Formula	Symmetry	Case	experimental value	Functional	Result
LiBaAl3N4	P42/m	gap: HSE06, wavelength: 589, thickness: 500	-	r2SCAN with independent particles and HSE06's gap	spread of the onset of absorption between polarisations 0.40 eV; absorption coefficient at 589 nm 0.00 per μm; limiting solar efficiency of a film 500 nm thick 0.6 %; electronic permittivity by independent particles 4.66; Abbe number 26.6
alpha-dilithium oxide	-	gap: HSE06, wavelength: 355, thickness: 500	electronic permittivity 2.68 (infrared reflectivity)	r2SCAN with independent particles and HSE06's gap	spread of the onset of absorption between polarisations 0.00 eV; absorption coefficient at 355 nm 0.00 per μm; limiting solar efficiency of a film 500 nm thick 0.0 %; electronic permittivity by independent particles 2.60; Abbe number 54.0
Sn₁₂Al₂₃AgTe₁₂	P1	gap: own, wavelength: 1550, thickness: 500	-	r2SCAN with independent particles and HSEsol's gap	spread of the onset of absorption between polarisations 0.08 eV; absorption coefficient at 1550 nm 0.78 per μm; limiting solar efficiency of a film 500 nm thick 18.7 %; electronic permittivity by independent particles 11.94
Fe₂MgO₃	C2/c	gap: HSE06, wavelength: 589, thickness: 500	-	r2SCAN+U with independent particles and HSE06's gap	spread of the onset of absorption between polarisations 0.11 eV; absorption coefficient at 589 nm 0.00 per μm; limiting solar efficiency of a film 500 nm thick 1.2 %; electronic permittivity by independent particles 4.15
In₂KCsF₆	Pc	gap: HSE06, wavelength: 589, thickness: 500	-	r2SCAN+rVV10 with independent particles and HSE06's gap	spread of the onset of absorption between polarisations 0.05 eV; absorption coefficient at 589 nm 0.00 per μm; limiting solar efficiency of a film 500 nm thick 0.0 %; electronic permittivity by independent particles 2.63; Abbe number 25.8
Al₄ZnMgO₈	R3̄m	gap: G0W0, wavelength: 193, thickness: 500	-	r2SCAN with independent particles and G0W0's gap	spread of the onset of absorption between polarisations 0.15 eV; absorption coefficient at 193 nm 0.00 per μm; limiting solar efficiency of a film 500 nm thick 0.0 %; electronic permittivity by independent particles 2.73; Abbe number 95.7
Sn₂GeO₆	P4₂/mnm	gap: HSE06, wavelength: 589, thickness: 500	-	r2SCAN with independent particles and HSE06's gap	spread of the onset of absorption between polarisations 0.88 eV; absorption coefficient at 589 nm 0.00 per μm; limiting solar efficiency of a film 500 nm thick 0.5 %; electronic permittivity by independent particles 3.76; Abbe number 34.4
Ba₄SrH₄(CN₂)₃	P4/mbm	gap: HSE06, wavelength: 589, thickness: 500	-	r2SCAN with independent particles and HSE06's gap	spread of the onset of absorption between polarisations 0.11 eV; absorption coefficient at 589 nm 0.00 per μm; limiting solar efficiency of a film 500 nm thick 0.3 %; electronic permittivity by independent particles 3.62; Abbe number 23.9
diopside (CaMgSi2O6)	C2/c	gap: HSE06, wavelength: 589, thickness: 500	-	r2SCAN+rVV10 with independent particles and HSE06's gap	spread of the onset of absorption between polarisations 0.66 eV; absorption coefficient at 589 nm 0.00 per μm; limiting solar efficiency of a film 500 nm thick 0.0 %; electronic permittivity by independent particles 2.77; Abbe number 76.4
RuOsSi4	Cmce	gap: HSE06, wavelength: 589, thickness: 500	-	r2SCAN with independent particles and HSE06's gap	spread of the onset of absorption between polarisations 0.08 eV; absorption coefficient at 589 nm 6.21 per μm; limiting solar efficiency of a film 500 nm thick 14.4 %; electronic permittivity by independent particles 15.64
Hf₂Pb₃O₁₀	Pbcn	gap: G0W0, wavelength: 589, thickness: 500	-	r2SCAN with independent particles and G0W0's gap	spread of the onset of absorption between polarisations 0.19 eV; absorption coefficient at 589 nm 4.34 per μm; limiting solar efficiency of a film 500 nm thick 24.2 %; electronic permittivity by independent particles 5.30
Ga₂Be₆Cd₂₇S₃₅	P1	gap: own, wavelength: 589, thickness: 500	-	r2SCAN with independent particles and r2SCANh's gap	spread of the onset of absorption between polarisations 0.00 eV; absorption coefficient at 589 nm 1.37 per μm; limiting solar efficiency of a film 500 nm thick 21.0 %; electronic permittivity by independent particles 5.75